DFT results

| compound | space group | case | method | calculated bandgap [eV] | experimental value |
|---|---|---|---|---|---|
| B<sub>2</sub>NP | P-4m2 | under 2 GPa | AM05 | 0.30 | - |
| silica | P6<sub>3</sub>22 | - | r2SCAN+D3(BJ)-ATM | 6.20 | SiO2 (amorphous, fused silica): band gap = 9.0 eV (298 K) |
| TaSiC<sub>2</sub> | P6<sub>3</sub>mc | - | HSEsol+SOC | 0.00 | - |
| IrCo2Al3 | Cmmm | - | hybrid DFT (HSE06) | 0.00 | - |
| Cd5SeTe4 | R3m | - | MS-PBEl | 0.63 | Cd5SeTe4 (alloy, F-43m): band gap = 1.43 eV (photoluminescence) |
| Zn4VPN6 | Cm | - | hybrid DFT (HSE06) | 2.54 | - |
| chalcopyrite CdSiAs2 | I-42d | - | DD-RSH-CAM | 1.27 | band gap = 1.55 eV (chalcopyrite) |
| Ga<sub>2</sub>CaSiP<sub>2</sub>N<sub>2</sub> | Fmm2 | - | HISS+SOC | 0.83 | - |
| Zn<sub>2</sub>BeO<sub>3</sub> | Imm2 | - | DFT (r2SCAN) | 2.32 | - |
| post-perovskite PtCaO<sub>3</sub> | - | - | evGW@r2SCAN | 3.61 | - |
| Cd<sub>2</sub>YSbO<sub>6</sub> | R3 | cell parameters taken from YCd<sub>2</sub>BiO<sub>6</sub> | HISS | 4.30 | - |
| MgZn2SeTe2 | Imm2 | - | N12-SX | 2.24 | - |
| HfSSe | P3m1 | under 2 GPa | rVV10 | 0.25 | - |
| Al<sub>2</sub>AuAgO<sub>4</sub> | P-6m2 | - | hybrid DFT (HSE06) | 1.57 | - |
| ZnMgGeS<sub>4</sub> | I-4 | ε_[110] = -1.2%, uniaxial | PBEsol+U | 2.40 | - |
| PdPt5Ag2 | Immm | +1.6% uniaxial strain along [001], other dimensions held | HISS | 0.00 | - |